DFT results

We ran OFR2 on GeSi7C2 (R3m) (-3% biaxial strain in the (0001) plane) and found that its volume per atom is 15.6 Å^3/atom.
When Rb2Cs2OBr2 (#139) is calculated with PBEsol, the m_e* is 0.39 m0.
When CoRh2Ir (I-4m2) is calculated with rMS-RPBEl (remark: doubtful: it includes the strain energy of another functional's geometry), the formation energy from the elements is -0.01 eV/atom.
When A15 Ta3Ge (Pm-3n) is calculated with PBEsol, the wavenumber of the lowest-lying optical phonon at the Brillouin zone centre (negative if imaginary) is 33.86 cm^-1.
We ran LDA on CsKH2Cl4 (I422) and found that its bulk modulus K is 20 GPa.
We ran PBEsol on CaGeTe2 (#6) and found that its Θ_D (elastic) is 207.6 K.
When the Mn-Pt compound MnPt7 (#225) is calculated with WC (remark: not the ground state), the theoretical band gap is 0.00 eV.
When GaSF (#160) (at a pressure of 6 GPa) is calculated with r2SCAN+D3(BJ), the volume per atom is 16.9 Å^3/atom.
We ran LDA on the barium calcium copper silicide BaCaCu4Si4 (#65) and found that its DOS near E_F (about ±0.2 eV) is 0.381 states/eV per atom.
We ran PET-OMat-S (machine-learned potential) on Ti4SnN2O (#187) and found that its volume per atom is 12.1 Å^3/atom.
We ran HSE06 on LuAuOS (#67) and found that its theoretical band gap is 0.95 eV.
We ran HSE06 on Ag2CuPS4 (#82) and found that its theoretical band gap is 2.34 eV.
When InScCu2O2Te2 (P4mm) is calculated with HSE06 (remark: without LO-TO splitting), the top zone-centre optical mode is 506 cm^-1.
When the magnesium cadmium oxide Mg5CdO6 (#38) is calculated with r2SCAN50, the theoretical E_g^dir is 7.148 eV.
When GaAl5SbAs5 (#156) (under biaxial strain of -1.5% in the (0001) plane) is calculated with HSE06, the volume per atom is 23.4 Å^3/atom.
When Pd7Cd (Fm-3m) (-1.2% uniaxial strain along [110]) is calculated with GFN1-xTB (tight binding), the strain energy E_s is 0.310 meV/atom and the axial stress under uniaxial loading (tensile positive) is -0.763 GPa.
We ran HSE06 on the copper mercury tin sulfide Cu2HgSnS4 (#121) (under biaxial strain of -0.75% in the (001) plane) and found that its theoretical band gap is 0.86 eV. In the lab, unstrained Cu2HgSnS4 (I-42m) shows a band gap of 0.83 eV (powder, UV/Vis/NIR diffuse reflectance).
When beta-beryllium monoxide is calculated with LDA+U, the volume per atom is 7.0 Å^3/atom. In the lab, it shows a volume of 6.97 Å³/atom (diffraction).
We ran optB88-vdW on Sr2PtH4 (I4/mmm) (-1% biaxial strain in the (001) plane) (remark: without LO-TO splitting) and found that its top zone-centre optical mode is 1978 cm^-1.
We ran HSE06+D3(BJ) on the zirconium titanium sulfide ZrTiS4 (#164) (under biaxial strain of -1.5% in the (0001) plane) and found that its theoretical band gap is 1.00 eV.
We ran HSE06 on the cadmium lead sulfide Cd2PbS3 (#186) and found that its theoretical band gap is 2.27 eV.
When anticotunnite dimagnesium germanide is calculated with PBEsol (remark: without LO-TO splitting), the top zone-centre optical mode is 291 cm^-1.
We ran r2SCAN on In5GaP5As (#25) (remark: without LO-TO splitting) and found that its top zone-centre optical mode is 343 cm^-1.
We ran r2SCAN on the beryllium magnesium cadmium telluride BeMgCd2Te4 (#111) (under biaxial strain of +1.6% in the (001) plane, other dimensions fixed) and found that its wavenumber of the lowest-lying optical phonon at the Brillouin zone centre (negative if imaginary) is 41.34 cm^-1, its average ε_∞ is 6.718 and its zero-frequency electronic refractive index (directional average) is 2.592.
We ran PET-OMat-S (machine-learned potential) on FeSeS (#31) and found that its Hill-averaged shear modulus G_H is 104.1 GPa, its E_VRH is 247.7 GPa, its Voigt-Reuss-Hill Poisson ratio ν_VRH is 0.190, its polycrystalline longitudinal elastic wave velocity v_l is 6.659 km/s, its transverse acoustic velocity v_T in polycrystalline form is 4.120 km/s and its Θ_D (elastic) is 547.8 K.
When SnGe4Si (#44) (at a pressure of 4.5 GPa) is calculated with HSE06, the distance from tin to the furthest atom in its first coordination sphere is 2.556 Å and the volume strain ε_V is -5.542 %.
We ran PBEsol on YTlTeS (C2/m) (remark: doubtful) and found that its harmonic average of the effective mass of holes over crystal directions is 0.362 m0.
We ran PBEsol on the Ti-Mo-Rh-Cu compound Ti3Mo3RhCu (#146) (remark: without LO-TO splitting) and found that its top zone-centre optical mode is 332 cm^-1.
We ran LDA on TiZr2S6 (C2/m) (remark: doubtful) and found that its m_e* is 0.68 m0.
When fluorite-type PtSn2 (Fm-3m) is calculated with WC, the volume per atom is 22.5 Å^3/atom. When it is measured, the volume is 22.19 Å³/atom (diffraction).
We ran PBEsol on the strontium cadmium oxide SrCdO2 (#123) and found that its volume per atom is 15.6 Å^3/atom.
We ran r2SCAN+D3(BJ)-ATM on Ba2ZnO2Cl2 (#12) and found that its volume per atom is 23.0 Å^3/atom.